Computed values

| compound | symmetry | case | method | remark | result | experiment |
|---|---|---|---|---|---|---|
| (11-20) ordered In0.5Ga0.5Sb surface | P3m1, trigonal | 8.9 Å film | PBEsol | - | E_vac − E_VBM 4.78 eV | - |
| cuprostibite (dicopper antimonide) | - | (001) surface plane, 18.4 Å film | PBEsol | - | work function Φ 4.49 eV | - |
| ordered AlSe0.5S0.5 | - | neutral missing selenium atom (v(Se)) in a sheet, 36-atom cell | PBEsol | doubtful | electron affinity χ 4.27 eV | - |
| PdPtSi2 | Pmn21, orthorhombic | - | PBEsol | - | density of electronic states g(E) within roughly 0.4 eV on either side of the Fermi level 0.263 states/eV per atom | - |
| H4MnO2Br2 | C2/m, monoclinic | - | PBEsol | not the ground state | net spin moment 0.56 μ_B/atom | - |
| (100) Si2CN4 surface | Aea2, orthorhombic | 13.8 Å film | PBE | - | E_vac − E_VBM 6.58 eV | - |
| ordered Rb0.5Na0.5F | P4/mmm, tetragonal | - | PBEsol | - | volume per atom 18.4 Å³/atom | - |
| (100) Ti2Hf surface | C2/m, monoclinic | 4.8 Å film | PBEsol | - | surface energy γ 1.78 J/m^2 | - |
| Sb2SeTe2 | P1, triclinic | bromine substituting for tellurium (Br(Te)) (site 2 of 4), 1 in 12 | LDA | doubtful: it includes the strain energy of another functional's geometry | substitution energy E_sub -0.61 eV | - |
| Al5GaAs6 | C2/m, monoclinic | neutral antisite gallium on the aluminum sublattice (Ga(Al)) (site 2 of 3), 36-atom cell, from the pure elements | PBE | - | energy of formation 0.58 eV | - |
| Sc2YN3 | P-3m1, trigonal | - | LDA | - | volume per atom 11.9 Å³/atom | - |
| (10-10) ordered Mg0.5Zn0.5O surface | R-3m, rhombohedral | 4.3 Å film | PBEsol | - | surface energy γ 1.98 J/m^2 | - |
| (100) D022-Ga3Ti surface | I4/mmm, tetragonal | 7.6 Å film | PBE | - | surface energy γ 1.43 J/m^2 | - |
| (010) NbTiSi4 surface | Amm2, orthorhombic | 5.3 Å film | PBE | - | density of electronic states g(E) within roughly 0.2 eV on either side of the Fermi level 0.683 states/eV per atom | - |
| alpha-lead dioxide | Pbcn, orthorhombic | - | PBEsol | - | cell parameter a 5.058 angstrom; lattice constant b 5.928 angstrom; c 5.473 angstrom; D_calc 9.681 g cm⁻³; mean NN distance 2.141 angstrom; min. internuclear distance 2.141 angstrom | a = 4.948, b = 5.951, c = 5.497 Å (diffraction, on the paper's own axes), density = 9.67 g/cm³ (α) |
| (11-20) TaBaSbO6 surface | P312, trigonal | 5.4 Å film | HSE06@PBE | - | computed band gap 4.41 eV | - |
| (110) B1 aluminum nitride surface | - | 12.9 Å film | r2SCAN | - | computed Eg (direct) 1.513 eV | AlN (F-43m): smallest direct gap = 5.93 eV (film, spectroscopic ellipsometry) |
| aluminum antimonide (AlSb) | - | (110) surface plane, 19.8 Å film | PBE | - | electron affinity χ 4.12 eV | electron affinity = 3.6 eV (single crystal, (110) face, 300 K) |
| WMo3S8 | Pmm2 | - | GFN1-xTB (tight binding) | doubtful: it relaxed to a cell whose proportions differ from the given one's by over 8% | computed widest DOS gap near the Fermi level EF 1.032 eV; computed energy of the lowest unoccupied state relative to the highest occupied state 1.032 eV | - |
| IrZr2 | I4/mcm, tetragonal | - | r2SCAN | - | volume per atom 20.4 Å³/atom | - |
| Al5GaN6 | P31m | (10-10) surface, 4.7 Å film | LDA | - | E_vac − E_VBM 5.66 eV | - |
| (11-20) ordered Sn0.25Ge0.75 surface | R3m, rhombohedral | 6.4 Å film, hydrogen-capped | PBE | - | electron affinity χ 3.75 eV | - |
| ordered CdTe0.75Se0.25 | P-43m, cubic | - | WC | doubtful: it includes the strain energy of another functional's geometry | formation energy referenced to the F-43m phases of CdTe and CdSe 10.01 meV atom⁻¹ | - |
| (110) B2 potassium chloride surface | - | 7.9 Å film | PBEsol | - | electron affinity χ 1.25 eV | KCl (Fm-3m): electron affinity = 0.38 eV (single crystal, additively coloured crystal with K colloids, 300-450 C, assuming metal work function 2.2 eV, electronic conductivity temperature dependence) |